Calculated properties

- Ti3Sb (space group Cmcm): DFT-HSE06 V/N 17.3 Å³ per atom [observed: Ti3Sb (Pm-3n): volume = 17.76 Å³/atom (diffraction)]